{"formula": "1T-platinum ditelluride", "case": "under +1.5% shear between [11̄00] and [112̄0]", "xc": "HSEsol", "DOS within ~0.2 eV of EF [states/eV per atom]": 0.308, "average vF [10⁵ m/s]": 5.743, "elastic strain energy [meV/atom]": 1.074, "τ [GPa]": 0.943}
{"formula": "ScInSb₂Te₆", "sg": "R3m, #160", "xc": "DFT-LDA", "DOS within ~0.2 eV of EF [states/eV per atom]": 0.281}
{"formula": "MgZn2In2O6", "sg": "R3m", "xc": "r2SCAN meta-GGA", "remark": "doubtful", "orientationally averaged effective hole mass (harmonic average) [mₑ]": 1.779}
{"formula": "rubidium iridium oxide Rb₄IrO₄", "sg": "C2/m, #12", "case": "same cell size and shape as Cs₄IrO₄", "xc": "DFT (PBEsol)", "largest on-site spin moment [Bohr magnetons]": 1.296}
{"formula": "hafnium titanium indium carbide HfTi₂InC", "sg": "P4/mmm, #123", "xc": "SCAN", "remark": "doubtful: it includes the strain energy of another functional's geometry", "formation energy from the elements [eV per atom]": -0.66}
{"formula": "barium strontium cadmium arsenide BaSrCdAs₂", "sg": "Cmc2₁, #36", "case": "(001) in-plane biaxial strain of -1%", "xc": "DFT (PBEsol)", "remark": "without LO-TO splitting", "highest-frequency Γ mode without LO–TO splitting [cm^-1]": 183}
{"formula": "intermetallic BaAu₂Ga", "sg": "R3̄m, #166", "xc": "MS-B86bl", "DOS within ~0.2 eV of EF [states/eV per atom]": 0.410, "average vF [10⁵ m/s]": 7.682}
{"formula": "intermetallic CoNiCuIn", "sg": "Pmmm, #47", "xc": "r2SCAN meta-GGA", "density [g/cm³]": 9.231, "mean nearest-neighbour distance [angstrom]": 2.622, "average distance d_avg from Ni to the 12 nearest atoms [angstrom]": 2.661, "average distance d_avg from Co to the 12 nearest atoms [angstrom]": 2.661}
{"formula": "SrSiN₂", "sg": "I4̄2d, #122", "xc": "SevenNet-l3i5 (machine-learned potential)", "atomic volume [A^3/atom]": 13.4, "lab value": "SrSiN2 (P21/c): volume 13.81 Å³/atom (diffraction)"}
{"formula": "HfTaNb2C2", "sg": "P3m1", "xc": "DFT (PBEsol)", "remark": "without LO-TO splitting", "highest-frequency Γ mode without LO–TO splitting [cm^-1]": 636}
{"formula": "Sc4Au3In", "sg": "R-3m", "case": "at 4.5 GPa", "xc": "HSE06 hybrid DFT", "atomic volume [A^3/atom]": 19.4}
{"formula": "Ga₂Al₂P₃Sb", "sg": "R3m, #160", "xc": "GFN1-xTB (tight binding)", "lowest optical-branch frequency at the BZ center (negative for an imaginary mode) [cm^-1]": 27.80}
{"formula": "Ga₃BP₄", "sg": "Amm2, #38", "xc": "SG4", "remark": "without LO-TO splitting", "highest-frequency Γ mode without LO–TO splitting [cm^-1]": 621}
{"formula": "Cs2AuCl", "sg": "Fm-3m", "xc": "HSE06 hybrid DFT", "a-axis length [angstrom]": 8.591, "density [g/cm³]": 5.219, "mean nearest-neighbour distance [angstrom]": 3.720}
{"formula": "Ag₂CdSiSe₃Te", "sg": "Cm, #8", "case": "(100) in-plane biaxial strain of +3%", "xc": "PET-OMAD-S (machine-learned potential)", "lowest optical-branch frequency at the BZ center (negative for an imaginary mode) [cm^-1]": 30.18}
{"formula": "titanium vanadium boride Ti₂VB₆", "sg": "P6/mmm, #191", "xc": "r2SCAN-L", "formation energy from the elements [eV per atom]": -0.93}
{"formula": "intermetallic LaNiAl", "sg": "P4/nmm, #129", "xc": "DFT (PBEsol)", "ρ0λ along c [10⁻¹⁶ Ω m²]": 14.33}
{"formula": "gallium aluminum arsenide Ga₂Al₅As₇", "sg": "R3m, #160", "xc": "DFT (PBEsol)", "aggregate compressional wave velocity VP [km s⁻¹]": 5.495, "S-wave velocity of the polycrystalline material [km s⁻¹]": 3.124, "Debye temperature (elastic) [K]": 364.7}
{"formula": "Hf3ZrO2S2", "sg": "P3m1", "xc": "DFT (PBEsol)", "single-crystal elastic constant C33 [GPa]": 281.2, "single-crystal elastic constant C44 [GPa]": 123.6, "VRH Poisson's ratio": 0.289, "aggregate compressional wave velocity VP [km s⁻¹]": 5.372, "S-wave velocity of the polycrystalline material [km s⁻¹]": 2.927, "Debye temperature (elastic) [K]": 403.7}
{"formula": "GeSc2Se4", "sg": "R3m", "xc": "HSE03", "calculated bandgap energy [eV]": 0.34}
{"formula": "Na2RbPS4", "sg": "I-42m", "xc": "r2SCAN+SOC", "orientationally averaged effective hole mass (harmonic average) [mₑ]": 1.669}
{"formula": "InGaN2", "sg": "P3m1", "case": "at 6 GPa", "xc": "B1WC", "atomic volume [A^3/atom]": 12.8}
{"formula": "Au₂CdSiTe₄", "sg": "I4̄2m, #121", "xc": "r2SCAN meta-GGA", "lowest optical-branch frequency at the BZ center (negative for an imaginary mode) [cm^-1]": 11.01}
{"formula": "magnesium zinc oxide MgZnO₂", "sg": "R3m, #160", "case": "+3.6% equibiaxial strain in (101̄0), other strain components zero", "xc": "evGW0@r2SCAN", "calculated smallest valence-to-conduction band gap at the same k-point [eV]": 3.631, "lab value": "MgZnO2 (alloy, P63mc): band gap 4.5 eV (film)"}